DFT results

MACE-MPA-0 (machine-learned potential) run on tetragonal Ni2BaSi2N in I4/mmm, No. 139 (remark: without LO-TO splitting) finished: highest phonon wavenumber at q = 0 (without LO–TO splitting) = 670 1/cm
DFT-r2SCAN run on orthorhombic NbPSe in Immm, No. 71 finished: formation energy per atom = -0.83 eV atom⁻¹
MACE-MPA-0 (machine-learned potential) run on orthorhombic VZr3CN in Imm2, No. 44, cell parameters taken from Ti3VCN (remark: without LO-TO splitting) finished: highest phonon wavenumber at q = 0 (without LO–TO splitting) = 814 1/cm
r2SCAN+D3(BJ) run on ScSbSe3 in P21/m, +2% uniaxial strain along [100] finished: calculated direct gap E_g,dir = 1.046 eV
rVV10 run on 1T-PtS2, shear strain of +3.38% between the [1-100] and [0001] directions finished: calculated energy gap = 0.28 eV; vs observed: unstrained PtS2 (P-3m1): band gap = 0.7 eV (powder, quoted from Hulliger)
DFT (LDA) run on rhombohedral SnSrNa2Cl6 in R3, No. 146 finished: calculated energy gap = 3.50 eV
TPSS run on cubic Ag3AsSe4 in P-43m, No. 215 finished: N(E) within ~0.2 eV of E_F = 0.474 states/eV per atom
DFT-r2SCAN run on trigonal Ni3Ti2ZrSi3 in P3m1, No. 156 finished: lattice constant a = 3.974 angstrom, unit cell dimension c = 9.786 angstrom, mass density = 5.550 g cm⁻³, mean NN distance = 2.391 angstrom, minimum distance from Zr to its nearest neighbors = 2.473 angstrom, longest Zr–neighbour distance in the first coordination sphere = 2.533 angstrom
DFT-PBEsol run on tetragonal Ga4V2Mg in I4/mmm, No. 139 finished: N(E) within ~0.2 eV of E_F = 0.522 states/eV per atom, G_H = 53.43 GPa, Hill Young's modulus E_H = 139.4 GPa, C11 = 154.3 GPa, C12 = 129.8 GPa, C13 = 69.54 GPa
DFT-r2SCAN run on cubic BaO in F-43m, No. 216 finished: ΔE relative to P63mc = -3.14 meV/atom
HSE03 run on PdNi2Tl in P4/mmm (remark: doubtful; without LO-TO splitting) finished: highest phonon wavenumber at q = 0 (without LO–TO splitting) = 183 1/cm
PBEsol+U run on Sr2K2NiO2Se2 in I4/mmm finished: total magnetic moment per atom = 0.22 μ_B/atom